Relaxed structures from a DFT study of Sc on Ge's site in GeSe2 (I-42d)

They can include metastable forms and reference structures, such as a clean host or a free molecule. Learned potentials proposed many of the starting structures, and made any amorphous part.

A periodic cell (15 Ge, 1 Sc and 32 Se atoms, charge +1), relaxed in DD-RSH-CAM:
48
Lattice="-11.5864 0 0 0 -11.5864 0 -5.7932 -5.7932 9.6418" pbc="T T T"
Ge -5.765 -11.576 0.13
Ge -11.604 -5.799 0.072
Ge -5.795 -5.801 0.16
Se -0.903 -0.776 0.917
Se -10.74 -10.788 0.954
Se -1.385 -7.318 1.248
Se -10.254 -4.267 1.233
Se -7.174 -7.291 1.342
Se -4.407 -4.332 1.349
Se -7.188 -1.408 1.32
Se -4.357 -10.168 1.352
Ge -11.658 -8.94 2.327
Ge -11.557 -2.616 2.288
Ge -5.753 -8.725 2.536
Ge -5.821 -2.869 2.519
Se -10.018 -7.592 3.358
Se -13.14 -3.983 3.377
Se -10.081 -12.932 3.571
Se -13.056 -10.223 3.666
Se -4.29 -7.341 3.722
Se -7.293 -4.246 3.695
Se -4.489 -13.013 3.818
Se -7.093 -10.16 3.842
Ge -8.823 -14.45 4.814
Ge -14.504 -14.35 4.865
Ge -8.675 -8.816 4.864
Ge -14.376 -8.724 4.884
Se -10.382 -4.333 5.738
Se -12.78 -7.254 5.772
Se -7.494 -6.974 5.982
Se -4.071 -4.605 5.997
Se -7.442 -13.018 6.052
Se -4.189 -10.191 6.085
Se -13.061 -13.12 6.204
Se -10.131 -10.059 6.183
Ge -14.109 -5.972 7.188
Ge -9.018 -5.576 7.173
Ge -8.764 -11.581 7.337
Ge -14.43 -11.599 7.367
Sc -5.785 -5.795 7.931
Se -7.674 -15.749 8.372
Se -15.446 -7.393 8.378
Se -12.953 -16 8.494
Se -15.918 -12.984 8.544
Se -7.254 -10.206 8.503
Se -10.154 -7.138 8.493
Se -10.151 -12.979 8.581
Se -13.013 -10.199 8.585

A periodic cell (15 Ge, 1 Sc and 32 Se atoms, atomic moments summing to 0.7 μB), relaxed in DD-RSH-CAM:
48
Lattice="-11.5864 0 0 0 -11.5864 0 -5.7932 -5.7932 9.6418" pbc="T T T"
Sc -0.114 -11.602 0.18
Se -4.396 -4.382 1.149
Se -4.409 -10.141 1.229
Se -7.186 -7.277 1.164
Se -1.358 -7.211 1.246
Se -10.222 -4.327 1.207
Se -7.164 -1.43 1.233
Se -10.089 -9.987 1.262
Se -1.693 -1.896 1.276
Ge -5.791 -8.675 2.424
Ge -11.47 -8.602 2.447
Ge -5.74 -2.892 2.353
Ge -11.694 -3.088 2.536
Se -4.05 -13.179 3.453
Se -10.24 -13.132 3.546
Se -12.934 -10.054 3.588
Se -4.298 -7.301 3.591
Se -7.229 -10.011 3.693
Se -10.142 -7.169 3.736
Se -7.157 -4.22 3.65
Se -12.985 -4.522 3.848
Ge -8.702 -14.429 4.787
Ge -2.887 -8.741 4.791
Ge -8.668 -8.582 4.872
Ge -14.421 -3.04 4.923
Se -7.305 -12.946 5.929
Se -4.285 -10.253 5.914
Se -10.099 -4.303 5.942
Se -10.072 -10.065 6.039
Se -13.095 -7.304 6.015
Se -13.059 -13.091 6.057
Se -7.284 -7.16 6.109
Se -4.314 -4.39 6.114
Ge -14.487 -11.627 7.208
Ge -8.674 -11.52 7.209
Ge -14.503 -5.908 7.283
Ge -8.698 -5.661 7.25
Se -13.041 -16.022 8.395
Se -15.931 -13.013 8.424
Se -10.066 -12.957 8.427
Se -13.057 -10.219 8.417
Se -7.158 -10.169 8.391
Se -10.129 -7.128 8.415
Se -7.358 -15.837 8.456
Se -15.858 -7.282 8.52
Ge -11.589 -17.36 9.635
Ge -17.361 -11.606 9.633
Ge -11.598 -11.618 9.601

A periodic cell (15 Ge, 1 Sc and 32 Se atoms, charge -1), relaxed in DD-RSH-CAM:
48
Lattice="-11.5864 0 0 0 -11.5864 0 -5.7932 -5.7932 9.6418" pbc="T T T"
Ge -5.791 -11.58 0.014
Sc -11.586 -0.005 0.002
Se -10.053 -9.957 1.225
Se -7.181 -7.259 1.193
Se -1.363 -7.237 1.22
Se -10.244 -4.372 1.22
Se -4.404 -4.338 1.191
Se -1.551 -1.633 1.21
Se -7.175 -1.452 1.223
Se -4.409 -10.151 1.256
Ge -5.79 -8.677 2.439
Ge -11.478 -8.631 2.416
Ge -11.714 -2.96 2.403
Ge -5.792 -2.906 2.426
Se -10.2 -13.114 3.504
Se -12.968 -10.058 3.553
Se -4.305 -7.285 3.596
Se -7.268 -4.294 3.597
Se -4.373 -13.131 3.693
Se -7.215 -10.033 3.705
Se -10.147 -7.207 3.725
Se -13.043 -4.377 3.722
Ge -14.422 -8.693 4.775
Ge -8.748 -2.88 4.753
Ge -8.689 -8.627 4.868
Ge -14.5 -2.959 4.864
Se -7.349 -13.004 5.932
Se -4.242 -10.159 5.948
Se -13.003 -7.236 5.917
Se -10.155 -4.328 5.917
Se -13.095 -13.07 6.037
Se -10.09 -10.11 6.036
Se -7.328 -7.179 6.102
Se -4.262 -4.412 6.109
Ge -14.477 -11.591 7.211
Ge -8.705 -11.589 7.207
Ge -14.414 -5.901 7.237
Ge -8.737 -5.661 7.231
Se -13.005 -16.007 8.409
Se -7.391 -15.827 8.405
Se -15.936 -12.983 8.398
Se -10.126 -12.984 8.447
Se -13.046 -10.197 8.44
Se -7.239 -10.203 8.392
Se -15.724 -7.327 8.442
Se -10.137 -7.135 8.417
Ge -11.588 -11.589 9.636
Ge -5.802 -11.597 9.613

A periodic cell (16 Ge and 32 Se atoms), relaxed in HSE06 with forces of up to 0.14 eV/Å left:
48
Lattice="-11.5864 0 0 0 -11.5864 0 -5.7932 -5.7932 9.6418" pbc="T T T"
Ge -11.577 -11.592 0.015
Se -10.154 -10.147 1.22
Se -4.36 -10.141 1.202
Se -7.211 -7.245 1.184
Se -1.412 -7.242 1.188
Se -10.145 -4.354 1.202
Se -4.361 -4.356 1.192
Se -7.209 -1.457 1.196
Se -1.416 -1.455 1.217
Ge -11.579 -8.682 2.404
Ge -5.787 -8.687 2.394
Ge -11.57 -2.908 2.407
Ge -5.779 -2.901 2.393
Se -10.121 -13.069 3.608
Se -4.312 -13.082 3.597
Se -13.019 -10.103 3.616
Se -7.235 -10.093 3.613
Se -10.13 -7.263 3.611
Se -4.333 -7.27 3.599
Se -12.994 -4.324 3.627
Se -7.214 -4.311 3.622
Ge -8.669 -14.477 4.821
Ge -8.677 -8.669 4.824
Ge -2.9 -8.696 4.814
Ge -14.469 -2.921 4.82
Se -13.058 -13.055 6.029
Se -7.246 -13.027 6.017
Se -4.322 -10.158 6.002
Se -10.094 -10.128 6.021
Se -13.062 -7.258 6.029
Se -7.251 -7.235 6.034
Se -4.312 -4.358 6.026
Se -10.09 -4.336 6.031
Ge -14.479 -11.592 7.216
Ge -8.669 -11.576 7.221
Ge -14.478 -5.804 7.235
Ge -8.672 -5.786 7.238
Se -13.026 -15.964 8.429
Se -7.22 -15.957 8.446
Se -15.916 -13.013 8.433
Se -10.117 -13 8.422
Se -13.023 -10.172 8.413
Se -7.222 -10.156 8.431
Se -15.922 -7.219 8.448
Se -10.122 -7.208 8.438
Ge -17.364 -11.585 9.634
Ge -11.579 -11.59 9.626
Ge -11.579 -5.794 9.641

A periodic cell (16 Ge and 32 Se atoms), relaxed in DD-RSH-CAM with forces of up to 0.12 eV/Å left:
48
Lattice="-11.5864 0 0 0 -11.5864 0 -5.7932 -5.7932 9.6418" pbc="T T T"
Ge -11.576 -11.592 0.019
Ge -11.574 -5.798 0.001
Ge -5.786 0 0.002
Se -10.181 -10.149 1.227
Se -4.392 -10.142 1.21
Se -7.183 -7.248 1.191
Se -1.389 -7.247 1.196
Se -10.176 -4.356 1.206
Se -4.39 -4.358 1.196
Se -7.178 -1.459 1.199
Se -1.386 -1.46 1.217
Ge -11.578 -8.683 2.409
Ge -5.787 -8.686 2.404
Ge -11.569 -2.908 2.412
Ge -5.777 -2.902 2.398
Se -10.117 -13.096 3.608
Se -4.307 -13.112 3.596
Se -13.019 -10.072 3.622
Se -7.235 -10.065 3.62
Se -10.129 -7.291 3.615
Se -4.332 -7.299 3.608
Se -12.992 -4.299 3.63
Se -7.212 -4.283 3.627
Ge -8.667 -14.477 4.823
Ge -8.681 -8.673 4.828
Ge -2.9 -8.698 4.823
Ge -14.466 -2.922 4.822
Se -13.081 -13.058 6.031
Se -7.274 -13.027 6.02
Se -4.296 -10.16 6.009
Se -10.071 -10.131 6.023
Se -13.092 -7.262 6.039
Se -7.283 -7.237 6.037
Se -4.283 -4.362 6.024
Se -10.06 -4.338 6.028
Ge -14.477 -11.596 7.216
Ge -8.672 -11.578 7.222
Ge -14.479 -5.804 7.239
Ge -8.671 -5.783 7.24
Se -13.027 -15.992 8.434
Se -7.218 -15.986 8.45
Se -15.917 -12.981 8.435
Se -10.116 -12.972 8.428
Se -13.023 -10.205 8.416
Se -7.22 -10.194 8.432
Se -10.12 -7.176 8.442
Se -15.92 -7.191 8.454
Ge -11.579 -11.593 9.632

A periodic cell (15 Ge, 1 Sc and 32 Se atoms, charge +1), relaxed in r2SCAN+rVV10:
48
Lattice="-11.5864 0 0 0 -11.5864 0 -5.7932 -5.7932 9.6418" pbc="T T T"
Ge -5.761 -11.578 0.114
Ge -11.601 -5.795 0.083
Ge -5.792 -5.801 0.136
Se -10.71 -10.79 0.924
Se -0.937 -0.778 0.886
Se -10.187 -4.277 1.245
Se -4.33 -10.162 1.347
Se -7.21 -7.28 1.337
Se -1.443 -7.303 1.258
Se -4.369 -4.332 1.337
Se -7.218 -1.405 1.32
Ge -11.659 -8.935 2.311
Ge -11.555 -2.621 2.275
Ge -5.765 -8.724 2.545
Ge -5.814 -2.869 2.523
Se -10.024 -7.544 3.357
Se -13.14 -4.027 3.375
Se -10.086 -12.9 3.588
Se -13.05 -10.259 3.671
Se -4.298 -7.293 3.724
Se -7.287 -4.3 3.693
Se -4.474 -12.957 3.804
Se -7.112 -10.227 3.825
Ge -8.814 -14.456 4.818
Ge -14.495 -14.338 4.866
Ge -8.679 -8.824 4.855
Ge -14.382 -8.724 4.886
Se -10.41 -4.347 5.743
Se -12.755 -7.235 5.769
Se -7.45 -6.984 5.987
Se -4.118 -4.594 6
Se -7.394 -13.013 6.055
Se -4.244 -10.193 6.088
Se -13 -13.118 6.204
Se -10.173 -10.061 6.185
Ge -14.121 -5.964 7.205
Ge -9.006 -5.58 7.195
Ge -8.763 -11.581 7.349
Ge -14.432 -11.603 7.361
Sc -5.786 -5.792 7.929
Se -7.659 -15.706 8.394
Se -15.462 -7.432 8.391
Se -12.977 -15.944 8.518
Se -15.929 -13.029 8.538
Se -7.247 -10.156 8.509
Se -10.13 -7.203 8.507
Se -10.148 -13.044 8.575
Se -13.022 -10.151 8.578
